DFT results

BaPtCl4 [No. 131] by r2SCAN → formation enthalpy -1.73 eV atom⁻¹
NaAgHg2F6 [No. 146] by r2SCAN+rVV10 → magnetization M 0.00 μB per atom
Na2Mn3Cl8 [R-3m] by PBE → magnetization M 0.00 μB per atom
Sr2ScOsO6 [P21/c] by r2SCAN → energy release (−ΔE) on reactive uptake of CO2 1.28 eV per molecule, CO2 mass uptake (step 1) 11.6 %
TlBiHgTe3 [No. 63] by r2SCAN+rVV10 → volumetric mass density 8.44 g/cm^3, signed distance to the hull of all other phases (positive above) 21 meV per atom, cohesive energy per atom 2.46 eV atom⁻¹
Na2MnCl4 [No. 55] by r2SCAN+rVV10 → largest local moment 4.42 μB, μ_0M_s 0.00 T, energy of the lowest non-ferromagnetic order relative to the ferromagnetic state -2 meV per magnetic atom
Co2Mn3F10 [No. 12], element: Mn by r2SCAN+U (U by linear response) → r2SCAN bandgap with only the r2SCAN-derived Hubbard U 4.26 eV
ScNbI7 [No. 12] by r2SCAN+rVV10 → formation enthalpy -0.93 eV atom⁻¹
Cu3O4 [No. 14] by a learned potential, on a structure that the potential relaxed and DFT didn't → volume of the MLFF-optimized structure without DFT optimization 10.99 Å³/atom, ΔEf with both energy and relaxation from an ML potential instead of DFT -0.536 eV atom⁻¹, ML-potential decomposition energy (negative if stable, structure relaxed by the potential and not by DFT) 127 meV per atom
Ti3ZnGa4Al2 [No. 65] by r2SCAN → volumetric mass density 5.89 g/cm^3, signed distance to the hull of all other phases (positive above) 12 meV per atom, cohesive energy per atom 3.85 eV atom⁻¹, Fermi-level density of states 0.39 per eV per atom
FeTlAs [No. 123] by r2SCAN → magnetization M 0.00 μB per atom
AlCr(BO3)2 [No. 148] by r2SCAN+U → theoretical direct band gap 3.61 eV
Li3Bi [No. 194] by PBE → volumetric mass density 4.50 g/cm^3, signed distance to the hull of all other phases (positive above) 7 meV per atom, cohesive energy per atom 2.38 eV atom⁻¹ [lab value: Li3Bi (cubic, Fm-3m): density 4.98 g/cm³]
Cu2MgS2 [No. 137] by HSEsol → theoretical direct band gap 1.61 eV, volumetric mass density 4.15 g/cm^3, signed distance to the hull of all other phases (positive above) 65 meV per atom
S8O [Cmc21] by r2SCAN+D4 → V/N 24.6 Å³/atom [lab value: S8O (Pca21): volume 23.66 Å³/atom (diffraction)]
AsIO6 [R-3] by an optimally tuned hybrid with spin-orbit coupling → theoretical bandgap 3.30 eV
Li7N2F [No. 166] by r2SCAN → theoretical bandgap 1.28 eV
Li2FeF6 [P42/mnm] by r2SCAN+U → largest local moment 3.32 μB, μ_0M_s 0.00 T, energy of the lowest non-ferromagnetic order relative to the ferromagnetic state -1 meV per magnetic atom
double perovskite Sr2AlTaO6 [No. 225] by r2SCAN → energy required to liberate one O2 molecule 10.48 eV per molecule, first-step weight loss due to O2 release 10.9 %
Ni2SiAs [No. 11] by PBE → magnetization M 0.00 μB per atom
K2CuZnSb2 [P-6m2] by r2SCAN+rVV10 → formation enthalpy -0.36 eV atom⁻¹
Bi2O2S [No. 58] by HSE06 → magnetization M 0.00 μB per atom
Th2Co9Ni8 [No. 166] by r2SCAN → volumetric mass density 10.04 g/cm^3, signed distance to the hull of all other phases (positive above) 36 meV per atom, cohesive energy per atom 4.98 eV atom⁻¹, Fermi-level density of states 0.78 per eV per atom
RhNbO4 [No. 109] by DD-r2SCANH with spin-orbit coupling → theoretical bandgap 2.28 eV